DFT results

DFT (PBE) run on PtAuSn₂ (P3̄m1), (112̄0)-oriented surface, 6.4 Å film finished: E_vac − EF = 4.3 eV
PBE+D4 run on In₃P₂Sb (Imm2), (010)-oriented surface, 13.1 Å film finished: surface energy per unit area = 0.8 J m-2
HSE06 hybrid DFT run on BiSb₅Te₆ (P3m1), substitutional germanium impurity at the antimony site (site 5 of 5), 20% Ge (remark: doubtful) finished: net spin magnetisation per cell = 0.000 μ_B, maximum site-projected spin moment = 0.000 μ_B
revPBE run on Mg2SnSiN4 (I-4), neutral Mg vacancy (site 2 of 2), 32-atom cell, from the pure elements (remark: doubtful: it includes the strain energy of another functional's geometry) finished: formation energy = 6.2 eV
optB88-vdW run on TaNb (Cmmm) finished: density of states within about 0.2 eV of the Fermi energy = 1.396 states/eV per atom, ⟨vF⟩ = 5.419 10⁵ m/s
DFT-LDA run on In₄Se₃S (Pm3̄m) finished: heat of formation = -0.5 eV/atom
RPBE run on Si₂GeN₄ (P2₁/m), substitutional oxygen impurity at the nitrogen site (site 2 of 4), 1 in 16 (remark: doubtful: it includes the strain energy of another functional's geometry) finished: substitution energy E_sub = 0.0 eV
DFT (PBE) run on TaNbW₂ (P2/m) (remark: doubtful: it includes the strain energy of another functional's geometry) finished: heat of formation = 0.0 eV/atom
SCAN run on stishovite (SiO₂), (110)-oriented surface, 14.8 Å film finished: electron affinity (EA) = 3.6 eV; vs measured: SiO2 (phase not stated): electron affinity 0.9 eV
MACE-MPA-0 (machine-learned potential) run on Ga3Sc2AlP5N (P31m) finished: average volume per atom = 21 Å^3/atom
PBE+D3(BJ) run on NaCuAs (P6₃/mmc), neutral arsenic monovacancy, 24-atom cell (remark: doubtful) finished: density of states within about 0.4 eV of the Fermi energy = 0.542 states/eV per atom
MACE-MPA-0 (machine-learned potential) run on CdMg3STe3 (Pmm2) finished: bulk modulus K = 39 GPa
rev-vdW-DF2 run on ReAg2Cl6 (R-3), sheet, 1 layer finished: nearest-neighbor distance averaged over all atoms = 2.441 angstrom, thickness between the outermost atoms = 2.768 angstrom, lattice parameter a = 6.624 angstrom
MACE-MPA-0 (machine-learned potential) run on InGa₂SbBi₂ (P3m1), neutral bismuth on the indium site, 24-atom cell, from the pure elements finished: formation energy = 0.8 eV
r2SCAN meta-GGA run on RuGe (Pm3̄m), (110)-oriented surface, 8.5 Å film (remark: doubtful: it includes the strain energy of another functional's geometry) finished: surface energy per unit area = 1.3 J m-2
DFT (PBE) run on BiSeI (Pnma), substitutional lead impurity at the bismuth site, 1 in 8 finished: substitution energy E_sub = 0.6 eV
DFT (PBEsol) run on Sn (Cmce), (001) surface, 12.9 Å film (remark: doubtful) finished: density of states within about 0.2 eV of the Fermi energy = 0.611 states/eV per atom
DFT (PBE) run on Zn₃PbSn₂P₆ (P4̄m2) finished: average volume per atom = 24 Å^3/atom
PBE0@PBE run on LiGaS₂ (P3m1) finished: calculated lowest direct bandgap = 2.414 eV; vs measured: LiGaS2 (Pna21): band gap 3.93 eV (300 K, optical absorption)
DFT (PBEsol) run on Zr₂TiN₃ (P2/m), substitutional niobium impurity at the zirconium site (site 2 of 3), 12.5% Nb finished: density of states within about 0.4 eV of the Fermi energy = 0.384 states/eV per atom
r2SCAN+rVV10 run on rutile VO₂ (P4₂/mnm), (100)-oriented surface, 6.8 Å film finished: density of states within about 0.2 eV of the Fermi energy = 0.346 states/eV per atom, spin polarisation of the electronic states near the Fermi level = 100 %
SevenNet-0 (machine-learned potential) run on Zn₆S₄TeSe (R3) finished: heat of formation = -0.7 eV/atom
DFT (PBE) run on GeHf3O8 (C2), neutral O vacancy (site 4 of 4), 24-atom cell finished: average outward relaxation of the first-neighbor shell around the defect = -0.284 angstrom, maximum change in position of a host atom = 0.370 angstrom
HSE06@PBE run on GaAs, (110)-oriented surface, 16.3 Å film finished: electron affinity (EA) = 3.9 eV; vs measured: electron affinity 4.07 eV (single crystal, (110) face, photoelectric threshold minus gap)